compound  space group  system  theory  remark  result  experiment
CaRh2Ge2  I4/mmm  -  r²SCAN+SOC  -  cell volume per atom 17.9 Å³ per atom  -
iridium silicide (Ir<sub>3</sub>Si<sub>2</sub>)  C2/m  -  r²SCAN+SOC  -  mean density of states in a window of roughly ±0.4 eV centred on E<sub>F</sub> 0.214 states/eV per atom  -
Si<sub>3</sub>CSn<sub>2</sub>  Imm2  -0.75% biaxial strain in the (100) plane  DFT-r2SCAN  -  lowest optical-branch frequency at the BZ center (negative for an imaginary mode) 65.15 cm^-1  -
Zn<sub>4</sub>SSe<sub>3</sub>  I-42m  -  r²SCAN+rVV10+SOC  -  theoretical VBM–CBM gap 1.96 eV  -
CO<sub>2</sub>  C2  -1% biaxial strain in the (001) plane  DFT-r2SCAN  -  cell volume per atom 9.0 Å³ per atom  unstrained CO2 (Pa-3): volume = 14.82 Å³/atom (150 K, diffraction)
Ti3Ir2Si3  P-62m  on the lattice of Ti3Ir2Ge3  DFT-PBEsol  -  electrical resistivity at 300 K 62.3 micro-ohm cm  -
Ta-Mo compound Ta<sub>2</sub>Mo  P4/mmm  -  DFT-PBEsol  -  cell volume per atom 16.8 Å³ per atom  -
SrP  Immm  on the lattice of SrAs  DFT-r2SCAN  -  average nearest-neighbor distance 2.737 Å; mean radius of the first coordination shell around the phosphorus site 2.282 Å  -
strontium gold phosphide (SrAu<sub>2</sub>P)  I-4m2  -  DFT-PBEsol  -  lowest optical-branch frequency at the BZ center (negative for an imaginary mode) 62.06 cm^-1; phonon-limited basal-plane resistivity at 300 K 117.3 micro-ohm cm; e-ph resistivity at 300 K (I ∥ c) 73.69 micro-ohm cm; e-ph coupling constant 1.005; electronic MFP λ<sub>e</sub> (T = 300 K) 2.713 nm  -
BaCaOSe  P63mc  -  BEEF-vdW  -  compression modulus 41 GPa  -
lithium indium telluride (LiInTe<sub>2</sub>)  P-3m1  at 4 GPa  DFT (LDA)  without LO-TO splitting  highest optical phonon frequency at Γ 297 cm^-1  -
Y-Au-Mg compound YAu<sub>2</sub>Mg<sub>2</sub>  I4/mmm  on the lattice of YAu2Al2  DFT-r2SCAN  -  average nearest-neighbor distance 2.720 Å; ⟨d⟩ from the Mg site to its 8 NNs 2.758 Å  -